intermetallic MnFeAl2Sn2 (P-4m2)
functional: MACE-MPA-0 (machine-learned potential)
volume: 17.5 Å3/atom

CdPbSeTe (P3m1)
functional: DFT-r2SCAN
remark: doubtful: it includes the strain energy of another functional's geometry
E_f: -0.49 eV per atom

intermetallic Co9Pd (Amm2)
functional: PET-OMat-S (machine-learned potential)
Voigt–Reuss–Hill shear modulus: 85.27 GPa
E_VRH: 216.9 GPa
ν (Hill average): 0.272
polycrystalline longitudinal elastic wave velocity vl: 5.398 km/s
polycrystalline transverse sound velocity: 3.021 km/s
Debye temperature (elastic): 445.9 K

TiAlC2 (titanium aluminum carbide) (P4/mmm)
functional: DFT-PBEsol
average DOS within approximately ±0.2 eV of the Fermi level: 0.518 states/eV per atom
mean Fermi velocity ⟨vF⟩: 4.282 10⁵ m/s
Voigt–Reuss–Hill shear modulus: 114.6 GPa
E_VRH: 293.9 GPa
C11: 396.3 GPa
C12: 167.8 GPa

SnC3 (tin carbide) (P-4m2)
functional: rev-vdW-DF2
Debye temperature (elastic): 616.1 K

IrPtO4 (iridium platinum oxide) (P-3m1), (0001) plane strained biaxially by +0.8%
functional: PBE+D3(BJ)
lattice constant a: 3.170 Å
unit cell dimension c: 8.292 Å
density: 10.39 g/cm^3
mean nearest-neighbour distance: 2.041 Å
shortest O–X distance (X in the first shell): 2.032 Å
maximum distance from O to its first-shell neighbors: 2.050 Å

wurtzite indium antimonide
functional: PET-MAD-S 1.6 (machine-learned potential)
volume: 35.0 Å3/atom
experiment: InSb (F-43m): volume 34.12 Å³/atom (diffraction)

hafnium oxide (P42/nmc), under biaxial strain of +4.5% in the (001) plane, other dimensions fixed
functional: DFT-r2SCAN
conduction-band effective mass: 0.74 m0

YScIn2N4 (yttrium scandium indium nitride) (P2/m), uniaxial [100] strain of +1%
functional: GW (G0W0@PBE)
computed bandgap: 2.59 eV

BSbO4 (I41/amd)
functional: DFT-HSE06
computed bandgap: 3.43 eV

ZrSi3C2Ge2 (P3m1)
functional: SCAN
average DOS within approximately ±0.2 eV of the Fermi level: 0.268 states/eV per atom

Sr2ZrHfO6 (P4/mmm)
functional: DFT-PBE
remark: doubtful: it includes the strain energy of another functional's geometry
E_f: -3.48 eV per atom

ordered Ta0.5Nb0.5As0.25P0.75 (Pmm2), uniaxial [100] strain of -2.4%
functional: optB86b-vdW
remark: doubtful: the k-mesh, or the interpolation on it, may be too coarse
average DOS within approximately ±0.2 eV of the Fermi level: 0.127 states/eV per atom

Ba3ZrOsO7 (I4mm), on the lattice of Sr3ZrOsO7
functional: optB88-vdW
computed bandgap: 0.00 eV

HfZr2Se6 (C2/m), +2.4% uniaxial strain along [100]
functional: PBE+D3(BJ)
volume: 24.7 Å3/atom

Rb2AgInBr6 (Fm-3m), +2.4% biaxial strain in the (001) plane
functional: DFT-PBEsol
density: 4.395 g/cm^3
mean nearest-neighbour distance: 2.912 Å
shortest Br–X distance (X in the first shell): 2.641 Å
maximum distance from Br to its first-shell neighbors: 2.861 Å
ε⊥ (normal to the (001) plane): -1.688 %